Task: estimate the r2SCAN+rVV10 result for Zr3As (space group P42/n).
Answer: mean atomic volume 20.6 Å³ per atom

Q: What does r2SCAN meta-GGA give for intermetallic Ce3Mn4Sn4 (space group Immm)?
A: The mean atomic volume is 24.0 Å³ per atom.

Q: What does r2SCAN+U+rVV10 give for zinc manganese oxide (ZnMn2O6) (space group P-31m)?
A: The mean atomic volume is 9.7 Å³ per atom.

Task: estimate the B3LYP result for ordered CuGa0.0625Al0.9375Se1.5S0.5 (space group P1).
Answer: mean atomic volume 22.0 Å³ per atom

Q: What does r2SCAN meta-GGA give for intermetallic SrPtIn4 (space group Cmcm)?
A: The mean atomic volume is 24.6 Å³ per atom.

Task: estimate the r2SCAN meta-GGA result for ordered In0.5Al0.5Se (space group I4/mcm).
Answer: mean atomic volume 26.1 Å³ per atom

Q: What does r2SCAN meta-GGA give for L12 Pt3Zn (space group Pm-3m)?
A: The mean atomic volume is 14.8 Å³ per atom.
As measured, it has a volume of 14.75 Å³/atom (diffraction).

Task: estimate the r2SCAN meta-GGA result for intermetallic Pd2CuIn (space group I4/mmm).
Answer: mean atomic volume 15.2 Å³ per atom

Q: What does r2SCAN meta-GGA give for intermetallic Y3Rh5Ga2 (space group R-3m)?
A: The mean atomic volume is 17.5 Å³ per atom.

Q: What does r2SCAN meta-GGA give for NaGeTaO5 (space group C2/c)?
A: The mean atomic volume is 12.8 Å³ per atom.
When NaGeTaO5 (C2/c) is measured, the volume is 12.84 Å³/atom (diffraction).

Task: estimate the r2SCAN+rVV10 result for ZnAl2S4 (zinc thioaluminate) (space group Fd-3m).
Answer: mean atomic volume 17.8 Å³ per atom
When ZnAl2S4 (Fd-3m) is measured, the volume is 17.88 Å³/atom (diffraction).

Q: What does DFT (PBEsol) give for sodium tin selenide (Na2SnSe3) (space group P2_1/c)?
A: The mean atomic volume is 27.4 Å³ per atom.

Task: estimate the r2SCAN meta-GGA result for ZnGa2SiAs4 (space group I-42m).
Answer: mean atomic volume 22.1 Å³ per atom

Task: estimate the r2SCAN+rVV10 result for SrMg2N2 (space group P-3m1).
Answer: mean atomic volume 14.2 Å³ per atom

Task: estimate the r2SCAN meta-GGA result for intermetallic CaSc16Al47 (space group I4/mmm).
Answer: mean atomic volume 17.4 Å³ per atom

Q: What does r2SCAN+U+rVV10 give for barium nickel oxide (BaNi4O8) (space group R-3m)?
A: The mean atomic volume is 13.5 Å³ per atom.

Q: What does r2SCAN+U give for ZnNiSi2O6 (space group C2/c)?
A: The mean atomic volume is 10.8 Å³ per atom.

Task: estimate the r2SCAN meta-GGA result for Cu2Au5In (space group I4/mmm).
Answer: mean atomic volume 16.6 Å³ per atom

Q: What does r2SCANh give for ordered Sr2Sn2.5Ge0.5O8 (space group Cm)?
A: The mean atomic volume is 14.8 Å³ per atom.

Task: estimate the r2SCAN+D4 result for Ge2Te3 (space group C2/m).
Answer: mean atomic volume 36.2 Å³ per atom

Task: estimate the BEEF-vdW result for intermetallic Pt5In (space group Cmmm).
Answer: mean atomic volume 16.6 Å³ per atom

Task: estimate the r2SCAN meta-GGA result for zirconium copper silicide (ZrCu4Si2) (space group P4_2/mnm).
Answer: mean atomic volume 13.4 Å³ per atom

Q: What does r2SCAN+rVV10 give for intermetallic LuIn (space group Pm-3m)?
A: The mean atomic volume is 24.3 Å³ per atom.

Q: What does r2SCAN meta-GGA give for Ag2CdSiTe4 (space group I-4)?
A: The mean atomic volume is 31.6 Å³ per atom.